Simulation summary

Si (space group Ia-3)
functional: spline MEAM (force field)
min. optical phonon freq. at Γ (imag. as negative): 284.3 cm^-1

Se1 Sn3 Sr1 Te3 (space group Amm2, #38)
functional: GGA-PBEsol
remark: doubtful: the gap is so narrow that the bands may be crossed or inverted
theoretical band gap Eg: 0.06 eV

Ge1 O8 Si1 Zr2 (space group I4̄m2, #119)
functional: SevenNet-0 (machine-learned potential)
min. optical phonon freq. at Γ (imag. as negative): 122.7 cm^-1

YNiHgSn2 (space group I-4m2)
functional: GGA-PBEsol
E_f: -0.23 eV per atom

fct FePt, at 6 GPa
functional: GGA-PBEsol
V/N: 13.1 Å³ per atom
observed: FePt (P4/mmm) at ambient pressure: volume = 13.70 Å³/atom (diffraction)

Ir1 Mo2 Rh1 (space group Cmmm, #65)
functional: HSE
average DOS within approximately ±0.2 eV of the Fermi level: 0.389 states/eV per atom
Fermi velocity averaged over the Fermi surface: 7.964 10⁵ m/s

F6 Fe1 Mg1 (space group R3̄, #148), +1.6% biaxial strain in the (0001) plane
functional: OFR2
net magnetization: 0.50 Bohr magnetons per atom

Lu3 N2 (space group P3̄m1, #164)
functional: PET-OMAD-S (machine-learned potential)
V/N: 16.0 Å³ per atom

Co1 Ge1 Mg1 (space group P4/nmm, #129), -0.75% biaxial strain in the (001) plane
functional: r²SCAN+rVV10
average DOS within approximately ±0.2 eV of the Fermi level: 0.440 states/eV per atom
E_strain: 1.011 meV per atom
average in-plane stress (tensile positive): -1.674 GPa

V4WRu (space group Cmmm), -2% biaxial strain in the (001) plane
functional: r²SCAN
average DOS within approximately ±0.2 eV of the Fermi level: 0.475 states/eV per atom
E_strain: 14.05 meV per atom
average in-plane stress (tensile positive): -8.637 GPa

Na2CdHfSe2Te2 (space group Fmm2)
functional: GGA-PBEsol
remark: doubtful
electron effective mass: 0.47 m_0

Pt1 Ru1 Zn1 Zr1 (space group Pmmm, #47)
functional: r²SCAN
average DOS within approximately ±0.2 eV of the Fermi level: 0.171 states/eV per atom
Fermi velocity averaged over the Fermi surface: 5.778 10⁵ m/s
polarization-averaged intraband plasma energy: 3.429 eV
mean ρ0 × λ over crystal directions: 29.14 10⁻¹⁶ Ω m²